Calculated properties

| compound | space group | method | calculated band gap Eg [eV] | lab value |
|---|---|---|---|---|
| CsMgCl3 | P63/mmc | r2SCAN+rVV10 | 6.15 | band gap 8.5 eV |
| TiInSBr₅ | P2/m, monoclinic | HSE | 2.64 | - |
| AlGa₂InAs₄ | Pmn2₁, orthorhombic | HSE | 1.42 | - |
| Co₄HfBaSi₄ | P4/mmm, tetragonal | r²SCAN | 0.00 | - |
| InTaN2 | R-3m | r²SCAN | 0.00 | - |
| Ga₁₁Re₁₀Si₉ | P4, tetragonal | r²SCAN | 0.00 | - |
| BaCsP₇ | P2₁/m, monoclinic | HSE | 2.30 | - |
| Ir₂BaB₂ | I4/mmm, tetragonal | r2SCAN+rVV10 | 0.00 | - |
| In₃La₇Sr₂N₃ | Cmmm, orthorhombic | GGA-PBE | 0.00 | - |
| Nb₂O₃Br₄ | C2, monoclinic | HSE | 2.87 | - |
| AlGa₃O₆ | R3, rhombohedral | r²SCAN | 4.20 | Al0.5Ga1.5O3 (alloy, monoclinic beta, C2/m): band gap 5.15 eV (film, XPS energy loss onset) |
| CaTl₂O₄ | Cmcm, orthorhombic | HSE | 1.03 | - |